First-principles data

Compound, Symmetry, System, Theory, Remark, Result, experiment
SnHfSi₂O₈, Imm2, (001) plane strained biaxially by +1.6%, PET-OMAD-S (machine-learned potential), -, volume 10.3 Å³ per atom, -
WC-type NbN, P6̄m2, (112̄0) plane strained biaxially by +1.5%, revPBE+SOC, -, density of states within about 0.2 eV of the Fermi level 0.099 states/eV per atom, -
SrCaMn₄O₈, Immm, -, PBE+U, -, lattice constant a 3.826 Å; lattice constant b 8.537 Å; lattice constant c 11.63 Å, -
Ir₂GeSi, Pmn2₁, [100] axis strained uniaxially by -3%, r2SCAN, -, density of states within about 0.2 eV of the Fermi level 0.385 states/eV per atom, -
Mg₂SnGeO₆, R3, -, LAK, -, mean electron effective mass 0.33 electron masses, -
Rb₃K₃Cu₂O₂, P4̄m2, -, AM05, without LO-TO splitting, highest zone-center phonon frequency 282 cm⁻¹, -
AgCuS, Cmcm, -, PBE, -, formation energy -0.12 eV per atom, -
Mo₂S₃Se, P3̄m1, (0001) plane strained biaxially by +3%, HSE06@PBE, -, computed band gap 0.91 eV, "Mo2S3Se (alloy, P63/mmc): optical gap 1.79 eV (1 layer, photoluminescence)"
KCr₂O₄, Pnma, -, PBE+U, -, lattice constant a 9.456 Å; lattice constant b 3.020 Å; lattice constant c 11.15 Å, -
WCrB₈, C2/m, -, PBEsol, -, formation energy -0.23 eV per atom, -
Na, Im-3m, -, BLYP, -, bulk modulus 9 GPa, "bulk modulus 6.4 GPa (298 K, isothermal)"
GeI2, -, sheet, PBE, without LO-TO splitting, highest zone-center phonon frequency 178 cm⁻¹, -
ZrMoS₅, Pm, at 4 GPa, LDA, doubtful, density of states within about 0.2 eV of the Fermi level 0.257 states/eV per atom, -
Ge₂N₂O, Cmc2₁, [001] axis strained uniaxially by +2.4%, HSE06@PBE, -, computed band gap 3.81 eV, -
AuZn₄Al₅, Cm, -, PET-OMat-S (machine-learned potential), -, shear modulus (Hill average) 17.09 GPa; Young's modulus (Hill average) 47.33 GPa; Poisson's ratio (Hill average) 0.385; longitudinal speed of sound in a polycrystal 4.039 km/s; transverse speed of sound in a polycrystal 1.748 km/s; elastic Debye temperature 225.9 K, -
Na4FeNi3O8, C2/m, -, PBE+U, -, volume 10.5 Å³ per atom, -
CdGa₂As₂, Cmmm, -, LDA, doubtful, density of states within about 0.2 eV of the Fermi level 0.403 states/eV per atom, -
HfCl₄, P2/c, -, LDA, -, volume 24.1 Å³ per atom, volume 27.35 Å³/atom (diffraction)
CuTe, -, "isolated sheet, ε_biax = +1.5% in plane", PET-OMat-S (machine-learned potential), -, lowest optical phonon at the zone centre (negative if imaginary) 67.25 cm⁻¹, -
LaHfNO2, Pmma, on the lattice of LaTiNO2, r2SCAN, -, hole mass (harmonic mean over directions) 0.545 m_e, -
Ca₂SbF, R3̄m, -, GLLB-SC, -, mean electron effective mass 0.49 electron masses, -
Al2AsSb, R3m, "+1.6% biaxial strain in the (0001) plane, other dimensions held", r2SCAN, -, hole mass (harmonic mean over directions) 0.201 m_e, -
4H-SiC, -, (0001) plane strained biaxially by +2%, PET-OMat-S (machine-learned potential), -, "energy relative to the unstrained cell 14.42 meV/atom; mean in-plane stress, positive in tension 10.53 GPa", -
InGaAs₂, P3m1, at 6 GPa, PET-MAD-S 1.6 (machine-learned potential), -, volume 23.6 Å³ per atom, -
YZr, P6̄m2, -, PBEsol, -, volume 26.0 Å³ per atom, -
SnGeO4, Cmmm, "+3% biaxial strain in the (010) plane, other dimensions held", rigid-ion Morse (force field), -, "energy relative to the unstrained cell 37.56 meV/atom; mean in-plane stress, positive in tension 17.44 GPa", -
TiTaGe₂Si₂, F222, (001) plane strained biaxially by +0.8%, MACE-MPA-0 (machine-learned potential), -, "energy relative to the unstrained cell 2.085 meV/atom; mean in-plane stress, positive in tension 2.705 GPa", -
Ga₃PAs₂, I4̄m2, -, LDA, -, shear modulus (Hill average) 49.20 GPa; Young's modulus (Hill average) 122.2 GPa; elastic constant C11 153.1 GPa; elastic constant C12 27.30 GPa; elastic constant C13 55.57 GPa, -
Sc₂TeSe, P3m1, (0001) plane strained biaxially by +1.6%, rVV10, "doubtful: the average over energy may be far from the value at the Fermi level itself, and can even change the other way", density of states within about 0.4 eV of the Fermi level 0.611 states/eV per atom, -
InGa₂N₃, C222₁, -, MACE-MPA-0 (machine-learned potential), -, formation energy -0.31 eV per atom, -
SnSiO₄, I4̄, (110) plane strained biaxially by +1%, WC, doubtful, hole mass (harmonic mean over directions) 4.829 m_e, -
Bi2S3, -, "sheet, +2% biaxial strain in its plane", PBEsol, -, ionization potential 6.45 eV, -